Calculated properties

* WVN2Se2 in P4/mmm: r2SCAN+rVV10 largest on-site spin moment 1.474 μB
* WNiCa2O6 in Fm-3m, lattice parameters set to Sr2NiWO6 values: PBEsol largest on-site spin moment 1.579 μB [experimental value: WNiCa2O6 (P21/c): ordered moment = 1.94 μB (for Ni, at 10 K, by neutron diffraction, on a powder)]
* Li2AgBr3 in C2/m: BLYP formation enthalpy -1.41 eV per atom
* PdCo3Si4 in R3: PET-OMat-S (machine-learned potential) (remark: without LO-TO splitting) highest optical phonon frequency at Γ 394 1/cm
* NiPO4 in P3121: PBE (remark: doubtful: the gap is so narrow that the bands may be inverted) mh* (harmonic average over directions) 1.805 m_e
* Li2IBr in P4/mmm: PET-OMat-S (machine-learned potential) lowest optical phonon frequency at Γ (imaginary shown as negative) -90.99 1/cm
* Bi2SnTe4, sheet, lattice parameters set to GeBi2Te4 values: PBEsol (remark: without LO-TO splitting) highest optical phonon frequency at Γ 151 1/cm
* GaInSeTe in P-3m1: PBE+D3(BJ) (remark: without LO-TO splitting) highest optical phonon frequency at Γ 248 1/cm
* AlGaInP3 in P3m1: SevenNet-0 (machine-learned potential) lowest optical phonon frequency at Γ (imaginary shown as negative) 60.48 1/cm
* Ni2Co2Fe in I4/mmm: TPSS magnetic moment per atom 1.45 μB/atom
* Zr2HfLi in Pmm2: PBEsol density of electronic states g(E) within roughly 0.2 eV on either side of the Fermi level 1.230 states/eV per atom, mean magnitude of the group velocity on the Fermi surface 2.442 10⁵ m/s
* SnHfS4 in Pc: AM05+U electron effective mass 0.55 m_e
* SiCl3 in C2/m, under +4.5% shear between [010] and [100]: r2SCAN+D3(BJ) (remark: without LO-TO splitting) highest optical phonon frequency at Γ 620 1/cm
* Zn3CdS2Te2 in Cmm2, +1% [001] uniaxial strain: Stillinger-Weber (force field) energy difference ΔE with respect to the unstrained lattice 0.460 meV atom⁻¹, σ (uniaxial, tension positive) 0.584 GPa
* wurtzite zinc monoxide in P63mc: PBE (remark: without LO-TO splitting) highest optical phonon frequency at Γ 509 1/cm [experimental value: highest zone-centre phonon = 552 cm⁻¹ (the silent B1 mode, at 10 K, by inelastic neutron scattering, on a single crystal)]
* ordered Ga0.5Al0.5Sb in P-4m2: PBE+D3 (remark: without LO-TO splitting) highest optical phonon frequency at Γ 321 1/cm
* tungsten(V) oxide in Cmmm, biaxial ε∥ = +0.5%, (001) plane: rev-vdW-DF2 distance from oxygen to the furthest atom in its first coordination sphere 2.190 angstrom, out-of-plane strain normal to (001) -0.032 %
* ZnSiO3 in C2/m, at 6 GPa: PBE mean atomic volume 10.0 A^3/atom [experimental value: ZnSiO3 (C2/c) at ambient pressure: volume = 11.05 Å³/atom (diffraction)]
* MgSiO3 in R3c, +3% uniaxial strain along [0001]: rigid-ion Morse (force field) mean atomic volume 9.1 A^3/atom [experimental value: unstrained MgSiO3 (Pbca): volume = 10.42 Å³/atom (diffraction)]
* calcium metavanadate in C2/m, -0.5% [001] uniaxial strain: SevenNet-l3i5 (machine-learned potential) mean atomic volume 15.5 A^3/atom
* MgZnSSe in Pmm2: PW91+U mean atomic volume 23.1 A^3/atom
* strontium titanium trioxide in Amm2, biaxial ε∥ = +1%, (010) plane: PBEsol energy difference ΔE with respect to the unstrained lattice 2.716 meV atom⁻¹, mean in-plane normal stress in the tension-positive convention 3.568 GPa
* Heusler AlFe2Mn in Fm-3m: PBE mean atomic volume 11.5 A^3/atom
* Ba2SnTiO6 in Fm-3m, -3% uniaxial strain along [110], other dimensions held: rigid-ion Morse (force field) energy difference ΔE with respect to the unstrained lattice 11.89 meV atom⁻¹, σ (uniaxial, tension positive) -9.780 GPa
* BiSbSeTe2, sheet: PBEsol ionization potential (IP) 5.31 eV
* 2H-metallic silver, starting from hexagonal close packing: PBEsol density 10.70 g cm⁻³, average nearest-neighbour interatomic distance 2.870 angstrom, a-axis lattice constant 2.873 angstrom, lattice constant c 4.684 angstrom, shortest interatomic distance involving Ag 2.870 angstrom [experimental value: a = 2.93, c = 4.79 Å (diffraction); Ag (cubic close-packed, Fm-3m): density = 10.5 g/cm³]
* Cu3BiS3 in P212121, -3.6% biaxial strain in the (100) plane: PBE a-axis lattice constant 7.134 angstrom, b lattice parameter 7.443 angstrom, lattice constant c 10.03 angstrom, density 6.183 g cm⁻³, average nearest-neighbour interatomic distance 2.297 angstrom, distance from sulfur to the closest atom in its first coordination shell 2.217 angstrom [experimental value: Cu3BiS3 (P212121): a = 6.716, b = 7.723, c = 10.395 Å (diffraction, on the paper's own axes); unstrained Cu3BiS3 (wittichenite, P212121): density = 6.19 g/cm³ (synthetic)]
* GeZrO4 in P-4m2: vdW-DF-cx formation enthalpy -2.49 eV per atom
* 10H-ZnS in P63mc, -1.5% uniaxial strain along [11-20], other dimensions held: PET-MAD-S 1.6+D3(BJ) (machine-learned potential) energy difference ΔE with respect to the unstrained lattice 1.851 meV atom⁻¹, σ (uniaxial, tension positive) -2.028 GPa
* D022 tantalum trialuminide in I4/mmm, lattice parameters set to TaGa3 values: PBEsol basal-plane ρλ 53.08 10⁻¹⁶ Ω m², ρλ along the c-axis 36.60 10⁻¹⁶ Ω m²
* ordered Ge0.5Si2.5N4 in R-3m, under 12 GPa pressure: PBEsol ΔV/V -3.648 %
* Mg6SeTe5 in P3m1: revPBE+D3(BJ) calculated lowest direct bandgap 2.157 eV